Co4Pd5Ni4 [I4/m] was studied in PBEsol+DMFT, where its computed bandgap energy equals 0.00 eV. O at the N position (site 2 of 2) in Sc5MoN6 [C2/m] (1-in-18 replacement) was studied in r2SCAN meta-GGA, where its energy of substitution equals -2.57 eV. Within DFT-LDA, the (110) facet of Cs2KIrH6 [Fm-3m] (9.3 Å thick film) is found to have an electron affinity (EA) of 2.06 eV. Ti5Co6Zn [Immm] was studied in r2SCAN meta-GGA, where its formation energy from the elements equals -0.40 eV/atom. B-V2O5 [C2/c] was studied in r2SCAN meta-GGA (remark: doubtful), where its electron effective mass m* equals 1.30 m_0. Within r2SCAN meta-GGA, a neutral In-site vacancy in WPt9In2 [P4/mmm] (simulation box of 24 atoms) is found to have a mean outward displacement of first-shell atoms from the defect site of -0.053 Å and a maximum atomic displacement in the host lattice of 0.122 Å. Zr3Ti3CoSe2 [P-62m] was studied in HSE06 hybrid DFT, where its bulk elastic modulus equals 144 GPa. The (11-20) facet of Ge9C [R3m] (3.9 Å thick film) was studied in HSE06 hybrid DFT, where its ionization energy equals 5.09 eV. Within SCAN+rVV10, HgTe [C2] is found to have a computed bandgap energy of 0.36 eV. Experimentally, HgTe (phase not stated) has a band gap of 0.0 eV (zero-gap material). Within SG4, Sc2SnO2 [I4/mmm] is found to have an average volume per atom of 16.7 Å3/atom. Ga3N2P [Imm2] was studied in BEEF-vdW (remark: doubtful: it includes the strain energy of another functional's geometry), where its formation energy from the elements equals -0.27 eV/atom. A (010) film of MgIn3Sn2 (approximately 14 Å thick, indexed in the ordered unit cell, with Sb on the outermost Sn sites) was studied in TM (remark: doubtful), where its density of states within about 0.2 eV of the Fermi energy equals 0.386 states/eV per atom. Cs2PdI2Cl4 [I4/mmm] was studied in r2SCAN meta-GGA, where its a equals 8.223 Å and its unit-cell parameter c equals 8.916 Å. Experiment gives Cs2PdI2Cl4 (I4/mmm) a = 8.146, c = 8.991 Å. HfCu2 [I4/mmm] was studied in AM05, where its density of states within about 0.4 eV of the Fermi energy equals 0.433 states/eV per atom. Within DFT (PBEsol), TiCrIrZn [F-43m] (remark: without LO-TO splitting) is found to have a highest Γ-point phonon frequency of 271 cm⁻¹. Within r2SCAN meta-GGA, SrGeF6 [R-3m] is found to have a formation energy from the elements of -3.34 eV/atom.